Calculated properties

- C2SiTa3 (space group P63/mmc), B replacing C, 25% B-doped: r²SCAN (remark: doubtful) lattice constant c 17.54 Å
- cubic perovskite CaF3Rb: HSE06@PBE computed band gap 8.53 eV; vs measured: band gap 10.9 eV
- PtS2Se2Sn (space group Pm), 2D sheet, 2L: HSE06@PBE computed band gap 1.52 eV
- SeTeW (space group P-6m2), Mo replacing W (next to 6 Te), sublattice concentration 1/8: PBE+D3(BJ) computed widest gap near the Fermi level 0.739 eV, computed gap between filled and empty levels 0.739 eV
- NbRu3Ti2 (space group Cmmm): PET-OMAD-S (machine-learned potential) shear modulus (Hill average) 85.48 GPa, Young's modulus (Hill average) 226.8 GPa, highest zone-centre vibration of the computed cell 315.9 cm⁻¹, Poisson's ratio (Hill average) 0.327, longitudinal speed of sound in a polycrystal 5.971 km/s, transverse speed of sound in a polycrystal 3.028 km/s
- BiCu2Sn (space group P-6m2): GGA-PBEsol (remark: doubtful) density of states within about 0.4 eV of the Fermi level 0.381 states/eV per atom
- AlGaIn2O6 (space group P-6m2), neutral Al on the In site, 30-atom cell, chemical potentials of the pure elements: PBE+D3(BJ) (remark: doubtful: it includes the strain energy of another functional's geometry) defect formation energy -2.77 eV
- CHfN2Ti2 (space group Imm2), Pb replacing Ti (site 2 of 2), sublattice concentration 1/10: revPBE density of states within about 0.4 eV of the Fermi level 0.353 states/eV per atom
- InSbSeTe2 (space group R3m): HSE06@PBE (remark: doubtful: the step to a band edge, which was taken from another method's bands, may not hold here) computed band gap 0.18 eV
- GeP (germanium phosphide) (space group C2/m), 2D sheet, layer count 1: PBE+D3(BJ) hole mass (harmonic mean over directions) 0.430 m_e
- Al3GaLu4O12 (space group R3): MACE-MPA-0 (machine-learned potential) volume 11.3 Å³/atom
- Cr4S3Se3 (space group R3): GGA-PBEsol largest spin moment on one atom 2.587 μB
- Zn3S2Se (space group P21), neutral S vacancy (site 2 of 2), 24-atom cell, from the pure elements: revTPSS (remark: doubtful: it includes the strain energy of another functional's geometry) defect formation energy 3.50 eV
- MgO2Zn(010) surface (space group Cm), 8.3 Å slab: LDA computed band gap 2.23 eV; vs measured: Mg0.5Zn0.5O (alloy): band gap 4.5 eV (film, metastable solid solution)
- CrB-type calcium monosilicide(001) surface, 5.8 Å slab: r²SCAN (remark: doubtful: it includes the strain energy of another functional's geometry) surface energy 0.97 J/m2
- Ge2Hf3(100) surface (space group P4/mbm), 7.1 Å slab: PET-MAD-S 1.6 (machine-learned potential) surface energy 2.30 J/m2